First-principles data

| Compound | Space group | Theory | Result | measured |
|---|---|---|---|---|
| Al6Tl4K4Si6O24ClF | #195 | HSE06 hybrid DFT | calculated min. direct gap 5.76 eV | - |
| Lu2CrThO8 | P-42m | HSE06 hybrid DFT | calculated min. direct gap 3.59 eV | - |
| Zn2YbSrO4 | #14 | HSE06 hybrid DFT | calculated min. direct gap 0.33 eV | - |
| Co2Si3Te3 | R-3 | HSE06 hybrid DFT | calculated min. direct gap 1.39 eV | - |
| SnCaN2 | #166 | HSE06 hybrid DFT | calculated min. direct gap 2.90 eV; calculated band gap with SOC 2.84 eV | band gap = 2.3 eV (UV-vis diffuse reflectance) |
| Sc2NF3 | #166 | HSE06 hybrid DFT | calculated min. direct gap 4.73 eV | - |
| Al2AsP | P-4m2 | r2SCANh | calculated min. direct gap 2.28 eV; calculated band gap with SOC 1.98 eV; density 3.08 g/cm³; energy relative to competing phases 8 meV atom⁻¹ | - |
| UPb2BaRb2O9 | #164 | HSE06 hybrid DFT | calculated min. direct gap 2.11 eV; density 7.88 g/cm³; energy relative to competing phases 49 meV atom⁻¹ | - |
| TaInN2 | #122 | HSE06 hybrid DFT | calculated min. direct gap 1.83 eV | - |
| NbScO4 | #109 | HSE06 hybrid DFT | calculated min. direct gap 4.46 eV; density 4.73 g/cm³; energy relative to competing phases 36 meV atom⁻¹ | NbScO4 (monoclinic wolframite-type, P2/c): band gap = 4.8 eV (powder, UV-vis diffuse reflectance) |
| Pb3AsF3 | #156 | HSE06 hybrid DFT | calculated min. direct gap 1.09 eV | - |
| RuVP | #216 | HSE06 hybrid DFT | calculated min. direct gap 2.00 eV | - |